First-principles data

Sc2O3 (space group C2/m) by r2SCAN+rVV10 => modulus of elasticity in shear 62 GPa, Young's modulus 165 GPa [measured: Sc2O3 (Ia-3): shear modulus 90.52 GPa (sonic resonance), Young's modulus 241.24 GPa (ceramic, transparent, low porosity)]
Y2C2Te(001) surface (space group Pnma) by r2SCAN+rVV10 => surface energy 1.00 J/m²
Gd16Si8O39 (space group P1) by r²SCAN (remark: the magnetic order is undecided) => highest magnetic moment on any atom 6.88 μB, volume magnetization μ0M 0.00 T, FM stabilisation energy against the most favourable competing order -2 meV per magnetic atom
cubic antiperovskite Sr3GeO (space group Pm-3m), face: (0 0 1) by r2SCAN+rVV10 => surface energy of the most stable (001) termination 0.81 J/m², WF of the (001) termination with the lowest surface energy 2.75 eV
SeO2 (space group Pbcm) by r2SCAN+rVV10 => modulus of elasticity in shear 21 GPa, Young's modulus 52 GPa
MgZn(CN2)2 (space group I212121) by r²SCAN => density ρ 2.62 g/cm^3, formation energy with respect to competing phases 48 meV/atom, atomisation energy per atom 5.10 eV/atom
BaCeO(O2)2 (space group Pmmm) by r²SCAN => modulus of elasticity in shear 65 GPa, Young's modulus 165 GPa
BiMg4Se2I (space group I-4), (102) surface by r²SCAN => surface energy 0.40 J/m²
Ba3(PO4)2 (space group R-3m) by r²SCAN => bulk elastic modulus 80 GPa
Ti2Fe4SnSi (space group P4/mmm) by r²SCAN => highest magnetic moment on any atom 0.07 μB, volume magnetization μ0M 0.00 T
Pd7In (space group Fm-3m), (110) surface by DFT-LDA => work function Φ 5.12 eV
InAl2N3 (space group Cmc21) by r²SCAN => high-frequency dielectric constant ε∞ (r2SCAN) 5.05